First-principles data

Al2TeSe (space group R3m) was studied in PET-OMAD-S+D3(BJ) (machine-learned potential), where its elastic stiffness c44 equals 4.91 GPa and its Voigt-Reuss-Hill Poisson ratio ν_VRH equals 0.338.
C2 Pb1 Si2 Sn1 (space group P3m1) was studied in SevenNet-l3i5 (machine-learned potential), where its elastic stiffness c44 equals 3.20 GPa.
ordered Ga₀.₅Al₀.₅P (space group R3m) was studied in PET-OMat-S (machine-learned potential), where its elastic stiffness c44 equals 43.06 GPa, its Voigt-Reuss-Hill Poisson ratio ν_VRH equals 0.243, its empirical-model Hv equals 7.338 GPa, its isotropic aggregate VP equals 6.737 km s⁻¹, its polycrystalline shear wave velocity equals 3.925 km s⁻¹ and its Debye temperature (elastic) equals 470.8 K.
face-centered cubic rhodium was studied in DFT-PBE, where its elastic stiffness c44 equals 182.5 GPa. Measurements on Rh (Fm-3m) find a C44 of 184.1 GPa (single crystal, 300 K).
wurtzite indium arsenide was studied in DFT (LDA) (remark: doubtful), where its elastic stiffness c44 equals 22.20 GPa, its Voigt-Reuss-Hill Poisson ratio ν_VRH equals 0.308, its empirical-model Hv equals 3.955 GPa, its isotropic aggregate VP equals 4.067 km s⁻¹, its polycrystalline shear wave velocity equals 2.143 km s⁻¹ and its Debye temperature (elastic) equals 236.0 K. Experimentally, InAs (F-43m) has a Poisson's ratio of 0.3, a microindentation hardness of 380 kgf/mm², a longitudinal speed of sound of 4.2 km/s, a transverse speed of sound of 2.35 km/s and a Debye temperature of 249 K (bulk value).
La1 Sb2 Sm1 Te2 (space group P4mm) was studied in PET-OMat-S (machine-learned potential), where its elastic stiffness c44 equals 3.98 GPa and its Voigt-Reuss-Hill Poisson ratio ν_VRH equals 0.367.
O2 Sc2 Te1 (space group I4/mmm) was studied in MACE-MPA-0 (machine-learned potential), where its elastic stiffness c44 equals 15.67 GPa, its Voigt-Reuss-Hill Poisson ratio ν_VRH equals 0.301, its isotropic aggregate VP equals 5.142 km s⁻¹, its polycrystalline shear wave velocity equals 2.745 km s⁻¹ and its Debye temperature (elastic) equals 359.9 K.
ordered Mg₀.₇₅Zn₀.₂₅Se (space group P4̄3m) (on the lattice of ZnCd3Se4) was studied in DFT (r2SCAN), where its elastic stiffness c44 equals 27.64 GPa, its Voigt-Reuss-Hill Poisson ratio ν_VRH equals 0.279, its isotropic aggregate VP equals 4.380 km s⁻¹, its polycrystalline shear wave velocity equals 2.424 km s⁻¹ and its Debye temperature (elastic) equals 267.3 K.
Within DFT-PBE, PtMg2 (space group Fm-3m) is found to have an elastic stiffness c44 of 23.01 GPa, a Voigt-Reuss-Hill Poisson ratio ν_VRH of 0.336, an isotropic aggregate VP of 3.990 km s⁻¹, a polycrystalline shear wave velocity of 1.984 km s⁻¹ and a Debye temperature (elastic) of 241.7 K.
rhombohedral cesium germanium chloride (space group R3m) (on the lattice of CsGeBr3) was studied in PET-OMAD-S (machine-learned potential), where its elastic stiffness c44 equals 6.25 GPa, its Voigt-Reuss-Hill Poisson ratio ν_VRH equals 0.132, its isotropic aggregate VP equals 1.905 km s⁻¹, its polycrystalline shear wave velocity equals 1.240 km s⁻¹ and its Debye temperature (elastic) equals 125.5 K.
Within SevenNet-l3i5 (machine-learned potential), C1 Se1 Ti1 Zn1 (space group R3m) is found to have an elastic stiffness c44 of 14.90 GPa.
C1 Cr1 Hf1 N1 (space group P4/mmm) was studied in MACE-MPA-0 (machine-learned potential), where its elastic stiffness c44 equals 123.1 GPa, its Voigt-Reuss-Hill Poisson ratio ν_VRH equals 0.233, its isotropic aggregate VP equals 6.635 km s⁻¹, its polycrystalline shear wave velocity equals 3.917 km s⁻¹ and its Debye temperature (elastic) equals 592.9 K.
ordered AlTe₀.₂₅Se₀.₂₅S₀.₅ (space group P3m1) was studied in MACE-MPA-0+D3(BJ) (machine-learned potential), where its elastic stiffness c44 equals 9.73 GPa and its Voigt-Reuss-Hill Poisson ratio ν_VRH equals 0.286.
Al1 Bi2 Sc1 (space group R3m) was studied in PET-OMat-S (machine-learned potential), where its elastic stiffness c44 equals 2.29 GPa and its Voigt-Reuss-Hill Poisson ratio ν_VRH equals 0.414.
Within MACE-MPA-0 (machine-learned potential), C1 Mo1 N1 Nb1 (space group P3m1) is found to have an elastic stiffness c44 of 82.36 GPa, a Voigt-Reuss-Hill Poisson ratio ν_VRH of 0.345, an isotropic aggregate VP of 7.516 km s⁻¹, a polycrystalline shear wave velocity of 3.655 km s⁻¹ and a Debye temperature (elastic) of 554.7 K.
PdNi6 (space group R-3) was studied in MACE-MPA-0 (machine-learned potential), where its elastic stiffness c44 equals 70.49 GPa.